Computed values

LaMgSi in #129 by DFT (r2SCAN) -> ρ 4.35 g/cm^3, cohesion energy 4.02 eV atom⁻¹, electronic DOS g(E<sub>F</sub>) 0.291 per eV per atom
Be<sub>16</sub>Ni<sub>7</sub>W<sub>6</sub> in #225, nonmagnetic calculation by DFT (r2SCAN) -> atomic volume 10 Å³ per atom
SrFe2O4 in Ama2 by DFT (r2SCAN) -> largest local moment 3.48 μ_B, magnetisation μ<sub>0M</sub> 0.00 T, E(lowest non-FM order) − E(FM) -441 meV per magnetic atom
η-carbide CNi<sub>3</sub>W<sub>3</sub>, compare: mixture by LDA against the same mixture -> LDA decomposition energy (compound minus competing-phase mixture) 65 meV/atom
Cs2CuVS4 in Fddd, gap: HSE06, wavelength: 589, thickness: 500 by r2SCAN+rVV10 with independent particles and HSE06's gap, at long wavelengths -> long-wavelength refractive index (IPA) 2.21, long-wavelength birefringence in the independent-particle approximation 0.258
Al<sub>2</sub>Li<sub>14</sub>Si<sub>3</sub> in #160 by DFT-PBE -> net magnetic moment μ 0.0 Bohr magnetons per atom
Sc2AlB2 in Cmmm by DFT (r2SCAN) -> atomic volume 13 Å³ per atom
Ba<sub>3</sub>F<sub>4</sub>Te in #123 by r2SCANh -> E<sub>form</sub> -3.7 eV atom⁻¹
HfPt<sub>2</sub> in #139 by DFT (r2SCAN) -> net magnetic moment μ 0.0 Bohr magnetons per atom
BaBi<sub>3</sub>ClO<sub>5</sub> in #8 by hybrid DFT (HSE06) -> atomic volume 21 Å³ per atom
La2ScMoO6 in R-3 by DFT (r2SCAN) -> atomic volume 13 Å³ per atom
Zr3MnSb5 in P63/mcm by DFT (r2SCAN) -> net magnetic moment μ 0.0 Bohr magnetons per atom
NiGaF6 in R-3 by r2SCAN+U -> largest local moment 2.25 μ_B, magnetisation μ<sub>0M</sub> 0.00 T, E(lowest non-FM order) − E(FM) -4.4 meV per magnetic atom
Cl<sub>5</sub>Sn<sub>2</sub>Tl in #140 by hybrid DFT (HSE06) -> computed band-gap energy 3.8 eV
Ca<sub>3</sub>Na<sub>2</sub>O<sub>10</sub>Si<sub>3</sub> in #15 by DFT (r2SCAN) -> atomic volume 13 Å³ per atom [measured: volume = 13.76 Å³/atom (diffraction)]
CsF<sub>7</sub>PbZr in #63 by DFT (r2SCAN) -> atomic volume 19 Å³ per atom
UPt4In in F-43m by DFT-PBE -> E<sub>form</sub> -0.6 eV atom⁻¹
Bi<sub>2</sub>Mn<sub>2</sub>O<sub>13</sub>Ru<sub>3</sub> in #8 by DFT (r2SCAN) -> net magnetic moment μ 0.0 Bohr magnetons per atom
sodium hydride (NaH) in #216 by hybrid DFT (HSE06) -> computed lowest direct bandgap 5.38 eV
dysprosium aluminum germanide (DyAl3Ge3) in No. 146 by DFT (r2SCAN) -> ρ 4.81 g/cm^3, electronic DOS g(E<sub>F</sub>) 0.015 per eV per atom
AlLiSiTe<sub>4</sub> in #82 by r2SCAN+rVV10 -> E<sub>form</sub> -0.5 eV atom⁻¹
lanthanum cobalt manganese oxide (La<sub>2</sub>CoMnO<sub>6</sub>) in #148, transition: Curie by PBE force theorem, mean field -> MFA Curie temperature from force-theorem J<sub>ij</sub> 467 K
cubic potassium manganese trichloride by r2SCAN+U fit to orders -> width of the magnon spectrum from mapping the energies of magnetic orders onto a spin model 16 meV, θ<sub>CW</sub> (fit to energies of magnetic configurations) -193 K, magnon velocity from energy mapping 7.0 km/s, molecular-field Néel point (fit to ordered spin states) 156 K [measured: KMnCl3 (tetragonal): Curie-Weiss temperature = -122 K]
B<sub>2</sub>Be<sub>15</sub>C<sub>7</sub> in #160 by DFT (r2SCAN) -> atomic volume 7 Å³ per atom
divanadium trioxide (V<sub>2</sub>O<sub>3</sub>) in #2 by r2SCAN+U -> atomic volume 14 Å³ per atom [measured: V2O3 (R-3c): volume = 9.91 Å³/atom (diffraction)]
CoCsFeO<sub>4</sub> in #5 by r2SCAN+U -> largest local moment 3.54 μ_B, magnetisation μ<sub>0M</sub> 0.00 T, E(lowest non-FM order) − E(FM) -553.7 meV per magnetic atom
O<sub>4</sub>Rb<sub>2</sub>Zn<sub>3</sub> in #15 by hybrid DFT (HSE06) -> computed band-gap energy 3.1 eV
BeCaMgP<sub>2</sub> in #156 by DFT (r2SCAN) -> ρ 2.37 g/cm^3, cohesion energy 3.77 eV atom⁻¹
CaBi2I4 in P21/m by r2SCAN+rVV10 -> ρ 5.55 g/cm^3, signed distance to the hull of all other phases (positive above) 31 meV/atom, cohesion energy 2.83 eV atom⁻¹
hexagonal GST225 in #164 by r2SCAN+rVV10 -> B<sub>0</sub> 37 GPa [measured: bulk modulus = 44 GPa (trigonal, Birch-Murnaghan fit)]
BaNaNbO<sub>6</sub>Ti in #160 by DFT (r2SCAN) -> computed lowest direct bandgap 2.63 eV
CsSe<sub>3</sub>Ta in #36 by r2SCAN+rVV10 -> E<sub>form</sub> -1.2 eV atom⁻¹